Compound  Symmetry  System  measured  Functional  Remark  Result
ordered Ba0.5Sr0.5Sn2  P2/m  -  -  r2SCAN  -  average Sn-site bond length (3 nearest neighbors) 2.935 Å
NbMoSiC3  P3m1  P3m1 chemical order, 36% hetero-pairs  -  r2SCAN  -  crystallographic density Dx 5.621 g/cm3; average nearest-neighbor distance ⟨dNN⟩ 1.975 Å; lattice parameter a 3.226 Å; lattice parameter c 33.16 Å
HgO  I4/mmm  -  -  LDA  -  density of states within about 0.2 eV of the Fermi energy 0.374 states/eV per atom; average vF 3.380 10⁵ m/s
Ti2TaS2Se4  P3m1  -  -  rev-vdW-DF2  -  calculated E_gap 0.00 eV
AuPd2InSn4  P-3m1  -  -  PBEsol  -  calculated E_gap 0.00 eV
RuFe2AlC  P4/mmm  -  -  PBEsol+DMFT  -  largest paramagnetic-state d-shell local moment at long times 0.881 Bohr magnetons; largest instantaneous d-shell magnetic moment 1.905 Bohr magnetons; effective mass enhancement 2.170
Pb2MnWO6  C2/m  -  -  WC  doubtful: it includes the strain energy of another functional's geometry  formation enthalpy -1.75 eV/atom
ordered W0.5Mo0.5O3  P3m1  P3m1 chemical order, 67% hetero-pairs  -  HSE06  -  calculated E_gap 3.24 eV
MgMnCu2N  P4/mmm  -  -  PBEsol  -  volume per atom 11.9 Å³ per atom
BeCdSnSiP4  I-4  -  -  PBEsol  -  volume per atom 20.4 Å³ per atom
RuI3  P6_3/mcm  +1.5% shear deformation between [0001] and [1-100]  -  r2SCAN+D3(BJ)  -  average nearest-neighbor distance ⟨dNN⟩ 2.685 Å; shortest center-to-vertex distance in the Ru coordination polyhedron 2.685 Å; distance from ruthenium to the furthest atom in its first coordination sphere 2.687 Å
CuGaOTe  P4/nmm  -  -  BEEF-vdW  -  formation enthalpy -0.57 eV/atom
Mg4In3Sn  P4/mmm  -  -  PET-OMat-S (machine-learned potential)  without LO-TO splitting  maximum zone-center phonon frequency (no LO-TO splitting) 184 cm-1
GeS2  P42/nmc  at 2 GPa  GeS2 (amorphous) at ambient pressure: optical gap = 3.2 eV (298 K, approximate)  HSE06+D3  -  calculated E_gap 2.46 eV
CuGeS3  P2_1/m  -  -  rev-vdW-DF2  -  density of states within about 0.2 eV of the Fermi energy 0.289 states/eV per atom
Ca3Ag2Sn2As4  P-3m1  (0001)-plane biaxial strain: +0.5%  -  LDA  -  calculated E_gap 0.00 eV
RePd6Au2  C2/m  (010)-plane biaxial strain: -0.5%  -  PBEsol  -  density of states within about 0.2 eV of the Fermi energy 1.126 states/eV per atom; total energy per atom referenced to zero strain 0.470 meV/atom; mean biaxial stress (tension positive) -1.082 GPa
LiCoSe2  R-3m  -  -  RPA@PBEsol  doubtful: it includes the strain energy of another functional's geometry  formation enthalpy -0.68 eV/atom
bcc Sb  -  under an applied pressure of 2 GPa  -  r2SCAN  -  density of states within about 0.2 eV of the Fermi energy 0.576 states/eV per atom; average vF 15.16 10⁵ m/s
Cu2CdGeSe2Te2  C2  -0.8% biaxial strain in the (010) plane  -  MACE-MPA-0 (machine-learned potential)  -  volume per atom 26.7 Å³ per atom
C14 Laves phase TaCo2  -  (0001)-plane biaxial strain: -1%  unstrained TaCo2 (Fd-3m): volume = 12.59 Å³/atom (diffraction)  PET-OMat-S (machine-learned potential)  -  volume per atom 12.5 Å³ per atom
RaMnTeO6  P312  -  -  SCAN  -  volume per atom 15.1 Å³ per atom
HfZr3Ni2Ge2Si2  Cm  under an applied pressure of 10 GPa  -  OFR2  -  density of states within about 0.2 eV of the Fermi energy 0.553 states/eV per atom
YIn5AlN7  R3m  -1% biaxial strain in the (0001) plane  -  r2SCAN  -  total energy per atom referenced to zero strain 3.594 meV/atom; mean biaxial stress (tension positive) -4.406 GPa